{"formula": "C15 Al2Sc", "xc": "r²SCAN+rVV10", "average volume per atom [A^3/atom]": 17.9}
{"formula": "paraelectric caesium dihydrogen phosphate", "xc": "r²SCANh", "second-order elastic constant C33 [GPa]": 37.2, "second-order elastic constant C44 [GPa]": 10.7, "second-order elastic constant C66 [GPa]": 8.8}
{"formula": "gallium(III) antimonide", "xc": "PET-OMATPES (a learned potential that was trained on r²SCAN), at its own relaxed structure and not DFT's", "average volume per atom [A^3/atom]": 28.8}
{"formula": "spinel CdCr2Se4", "sg": "Fd-3m", "case": "on the r2SCAN structure", "xc": "r²SCAN with independent particles and r²SCAN's gap", "ε∞": 10.0, "experiment": "electronic permittivity = 9 (spinel, 300 K)"}
{"formula": "c-trihafnium tetranitride", "xc": "BEEF-vdW", "unit-cell parameter a [Å]": 6.738, "experiment": "a = 6.701 Å (powder X-ray diffraction)"}
{"formula": "orthorhombic germanium(II) sulfide", "case": "on the r2SCAN+rVV10 structure", "xc": "HSE06 with spin-orbit coupling", "computed E_gap [eV]": 1.68, "experiment": "band gap = 1.59 eV (single crystal, room-temperature absorption)"}
{"formula": "X2-Y2SiO5", "sg": "C2/c", "xc": "GGA-PBEsol", "static relative permittivity": 11.6, "experiment": "static permittivity = 9.8 (least principal value, infrared generalized ellipsometry)"}
{"formula": "monoclinic Co2Na7O6", "sg": "C2/c, No. 15", "xc": "r²SCAN", "formation energy from the elements [eV atom⁻¹]": -1.44}
{"formula": "skutterudite iridium triantimonide", "xc": "OFR2", "vL [km/s]": 4.65, "transverse speed of sound [km/s]": 2.68, "θ_Debye [K]": 303, "experiment": "longitudinal speed of sound = 4675 m/s (skutterudite, 298 K, ultrasonic), transverse speed of sound = 2717 m/s, or 2.717 km/s (skutterudite, 298 K, ultrasonic), Debye temperature = 303 K (skutterudite)"}
{"formula": "orthorhombic antimony selenide iodide", "sg": "Pnma, No. 62", "xc": "r²SCAN0", "average volume per atom [A^3/atom]": 33.6, "experiment": "volume = 31.15 Å³/atom (diffraction)"}
{"formula": "rock-salt titanium(IV) carbide", "sg": "Fm-3m, No. 225", "xc": "OFR2", "incompressibility [GPa]": 264, "experiment": "bulk modulus = 241 GPa (single crystal, 298 K)"}
{"formula": "D8₈ Mn5Si3", "xc": "r²SCAN+D4", "magnetic moment per atom [μB/atom]": 1.74}
{"formula": "orthorhombic CePt", "sg": "Cmcm, No. 63", "xc": "GGA-PBE", "formation energy from the elements [eV atom⁻¹]": -1.07, "experiment": "formation enthalpy = -207.6 kJ/mol (298 K, high temperature calorimetry)"}
{"formula": "CsCl-type LuPd", "sg": "Pm-3m", "xc": "revPBE", "average volume per atom [A^3/atom]": 20.9, "experiment": "volume = 20.04 Å³/atom (diffraction)"}
{"formula": "rock-salt europium monoselenide", "sg": "Fm-3m, No. 225", "xc": "LDA", "G_iso [GPa]": 39.6, "polycrystalline Young's modulus E [GPa]": 96.7, "polycrystalline Poisson's ratio ν": 0.220, "second-order elastic constant C11 [GPa]": 159, "second-order elastic constant C12 [GPa]": 6.9, "second-order elastic constant C13 [GPa]": 6.9, "experiment": "C11 = 116 GPa (cubic, 77 K), C12 = 12 GPa (cubic, 77 K)"}
{"formula": "tetragonal GdRh2Si2", "sg": "I4/mmm, No. 139", "xc": "r²SCAN+D3", "formation energy from the elements [eV atom⁻¹]": -1.20}